At the PET-OMat-S (machine-learned potential) level, cubic K2SiF6 in Fm-3m (+1.6% uniaxial strain along [001]) shows an average volume per atom of 15.7 Å3/atom. Experimentally, unstrained K2SiF6 (Fm-3m) has a volume of 14.99 Å³/atom (diffraction).